DFT results

1. Cs2AgBiBr6 [Fm-3m], at 6 GPa: HSE06@PBE calculated band gap 1.81 eV; vs experiment: Cs2AgBiBr6 (double perovskite, Fm-3m) at ambient pressure: band gap 1.95 eV (diffuse reflectance)
2. graphite (C) [P63/mmc, #194], biaxially strained by +2.4% in the (0001) plane, cell otherwise fixed: HSE06 calculated band gap 0.00 eV; vs experiment: unstrained C (graphite, P63/mmc): band gap 0.0 eV (0 K)